First-principles data

[r²SCANh] BeV2O6 [P-1]: theoretical VBM–CBM gap = 4.14 eV
[HSE06 hybrid DFT] SrSi3O7 [P21]: theoretical VBM–CBM gap = 6.65 eV
[HSE06 hybrid DFT] Ba2Cd3O5 [C2/m]: theoretical VBM–CBM gap = 1.81 eV
[HSE06 hybrid DFT] Cs4In3AlSi2P8 [P222]: theoretical VBM–CBM gap = 1.49 eV
[HSE06 hybrid DFT] SrCa2CdO4 [R-3m]: theoretical VBM–CBM gap = 4.01 eV
[r2SCAN meta-GGA] CoNi3Pd2 [C2/m]: theoretical VBM–CBM gap = 0.00 eV
[HSE06+D3] α-BiB3O6 [C2]: theoretical VBM–CBM gap = 5.32 eV [observed: band gap 4.55 eV (single crystal)]
[HSE06 hybrid DFT] Ca3Ga2As2Te2 [R-3m]: theoretical VBM–CBM gap = 0.43 eV
[HSE06 hybrid DFT] Cu4Ga4Si7P12S4 [P-4]: theoretical VBM–CBM gap = 1.81 eV
[r²SCAN+U] FeCrO(PO4) [Pnnm]: theoretical VBM–CBM gap = 1.71 eV
[HSE06 hybrid DFT] Dy4HgS2 [Cmcm] (remark: 4f levels left out): theoretical VBM–CBM gap = 0.00 eV
[r²SCAN+U] Li3Ni2SbO6 [Fddd]: theoretical VBM–CBM gap = 3.76 eV
[HSE06 hybrid DFT] cotunnite-type SnCl2: theoretical VBM–CBM gap = 3.91 eV [observed: band gap 3.9 eV (300 K, diffuse reflectance)]
[HSE06 hybrid DFT] LiAlTa2Nb2O12 [Cmm2]: theoretical VBM–CBM gap = 3.79 eV
[DD-RSH-CAM with spin-orbit coupling] Si2As2H7 [P-1]: theoretical VBM–CBM gap = 4.98 eV
[HSE06 hybrid DFT] monoclinic Lu2O3 [C2/m]: theoretical VBM–CBM gap = 5.72 eV [observed: Lu2O3 (cubic, Ia-3): band gap 5.8 eV]
[HSE06 hybrid DFT] GaClF2 [P4/ncc]: theoretical VBM–CBM gap = 3.59 eV
[r2SCAN meta-GGA] Mg2HfTi2CN4 [R3m]: theoretical VBM–CBM gap = 0.00 eV
[r²SCAN+U] Ca6Ti5O14H3(OH) [Pm], spin polarisation off: theoretical VBM–CBM gap = 2.86 eV
[an optimally tuned hybrid with spin-orbit coupling] cation-ordered wurtzite Zn3WN4: theoretical VBM–CBM gap = 3.91 eV [observed: band gap 4.0 eV (powder, diffuse reflectance)]
[HSE06 hybrid DFT] PdHf7O16 [Cc]: theoretical VBM–CBM gap = 3.02 eV
[r2SCAN meta-GGA] La3N4H3 [P2]: theoretical VBM–CBM gap = 1.17 eV
[HSE06 hybrid DFT] NaAlSiTeSe2S [P1]: theoretical VBM–CBM gap = 2.83 eV
[DD-r²SCANH with spin-orbit coupling] GeSi13C14 [Pmm2]: theoretical VBM–CBM gap = 2.40 eV